Simulation summary

[r²SCAN+D3(BJ)] Li2H6PtO6 (P-3), -0.75% biaxial strain in the (0001) plane (remark: without LO-TO splitting): highest optical phonon frequency at Γ = 3568 cm-1
[HSE06+D3(BJ)] Zr2HfS6 (P-31m): softest optical mode frequency at q = 0 (negative if unstable) = 63.42 cm-1
[MACE-MPA-0+D3(BJ) (machine-learned potential)] AgMgAsO4 (Cmcm) (remark: without LO-TO splitting): highest optical phonon frequency at Γ = 855 cm-1
[r²SCAN+D3(BJ)+SOC] TaRbSBr4 (C2): average electron effective mass = 1.29 m_0
[DD-r²SCANH] GaIn2N3 (P-3m1), at 10 gigapascals: calculated smallest direct gap = 2.189 eV
[ωB97X] ZnLiP (F-43m): calculated bandgap energy = 6.26 eV [expt.: band gap 2.12 eV (95 K)]
[PBEsol] AlCuPdRh (F-43m), under biaxial strain of +1% in the (111) plane (remark: without LO-TO splitting): highest optical phonon frequency at Γ = 298 cm-1
[PBEsol] AgCo2La (P4/mmm): v_L (polycrystal) = 4.157 km/s, transverse wave speed c_T in a polycrystalline solid = 2.096 km/s, Debye temperature from elastic constants = 276.2 K
[r2SCAN] TlLa2O4F (C2/m): softest optical mode frequency at q = 0 (negative if unstable) = 56.35 cm-1, mean electronic dielectric constant ε_∞ = 4.968, orientationally averaged refractive index in the long-wavelength limit = 2.229
[HSE06] Lu3MgO (Pm-3m): E_f = -1.14 eV per atom
[r2SCAN] MgYPt2Si2 (P-3m1): E_f = -1.02 eV per atom
[PET-MAD-S 1.6 (machine-learned potential)] Al2B3P4As (R3m) (remark: without LO-TO splitting): highest optical phonon frequency at Γ = 747 cm-1